First-principles data

According to DFT-PBE, Al1 C1 Ti1 W1 [P63mc] has an atomic volume of 13.4 Å^3/atom.
According to DFT-PBEsol, ordered In0.5Ga0.25Sc0.25N [I-4] ((100) in-plane biaxial strain of +2.4%) has an atomic volume of 14.2 Å^3/atom.
At the PET-OMat-S (machine-learned potential) level, H6 Li1 Tl1 Zn2 [P4/mmm] (P = 5 GPa) shows an atomic volume of 9.8 Å^3/atom.
At the DFT-PBEsol level, MAX-phase Ti2CGe (uniaxial [0001] strain of -2.25%) shows an atomic volume of 12.9 Å^3/atom.
According to DFT-r2SCAN, ScTaO4 (scandium tantalate) [P-4m2] has an atomic volume of 10.5 Å^3/atom.
According to DFT-PBEsol, Fe1 Mn1 Ni1 Pt1 [Pmmm] has an atomic volume of 12.3 Å^3/atom.
According to DFT-PBE, Fe2 Mn1 Ni3 [Pmma] (uniaxial [001] strain of +1.5%) has an atomic volume of 11.4 Å^3/atom.
At the DFT-PBE level, La1 O6 Sc2 Y1 [P-6m2] (uniaxial [1-100] strain of +2%) shows an atomic volume of 14.6 Å^3/atom.
At the DFT-PBEsol level, Ag5 Cl2 P1 S4 [Amm2] shows an atomic volume of 20.5 Å^3/atom. When Ag5 Cl2 P1 S4 (Amm2) is measured, the volume is 21.53 Å³/atom (diffraction).
At the DFT-PBEsol level, K2TaSbO6 [P4/mmm] shows an atomic volume of 12.6 Å^3/atom.
At the DFT-PBE level, CoAl (cobalt aluminide) [R-3m] (nonmagnetic calculation) shows an atomic volume of 12.2 Å^3/atom.
At the optB88-vdW level, ordered WTiSe0.5S0.5Te3 [Pm] ((001) in-plane biaxial strain of +0.75%) shows an atomic volume of 26.7 Å^3/atom.
At the PET-OMAD-S (machine-learned potential) level, Ba1 Na1 Si4 [P2/m] shows an atomic volume of 23.3 Å^3/atom.
According to DFT-PBE, Fe1 Ge2 Ni1 [Pmc21] ((001) in-plane biaxial strain of -0.75%) has an atomic volume of 13.5 Å^3/atom.
At the DFT-PBE level, B2 ScAl ((111) in-plane biaxial strain of +4.5%) shows an atomic volume of 21.0 Å^3/atom.
At the DFT-PBE level, beta-lithium aluminide shows an atomic volume of 16.1 Å^3/atom.
At the rev-vdW-DF2 level, Bi2 Mn1 Se2 Te2 [R3m] ((0001) in-plane biaxial strain of -1%) shows an atomic volume of 28.5 Å^3/atom.
At the DFT-PBEsol level, Ge1 N4 Si2 Zn1 [I-4] (P = 1.5 GPa) shows an atomic volume of 11.1 Å^3/atom.
According to DFT-PBE, Ge1 O6 Ti2 [C2] has an atomic volume of 17.6 Å^3/atom.
According to MACE-MPA-0 (machine-learned potential), KO3Cl phase II [R3m] (remark: doubtful: it relaxed to a cell whose proportions differ from the given one's by over 8%) has an atomic volume of 18.9 Å^3/atom. As measured, KO3Cl (P21/m) has a volume of 17.05 Å³/atom (diffraction).
According to optB88-vdW, Al1 N2 O1 Ta1 [Fmmm] has an atomic volume of 12.2 Å^3/atom.
At the PET-OMat-S (machine-learned potential) level, Ni3 Pd1 [Pmm2] shows an atomic volume of 12.1 Å^3/atom.
According to MACE-MPA-0 (machine-learned potential), cubic BTO ((001) in-plane biaxial strain of +1%) has an atomic volume of 13.3 Å^3/atom. In the lab, unstrained BaTiO3 (Pm-3m) shows a volume of 13.61 Å³/atom (diffraction).
According to PET-OMat-S (machine-learned potential), ordered W0.75Mo0.25Ge0.25Si1.75 [Imm2] ((001) in-plane biaxial strain of +2.4%) has an atomic volume of 14.4 Å^3/atom.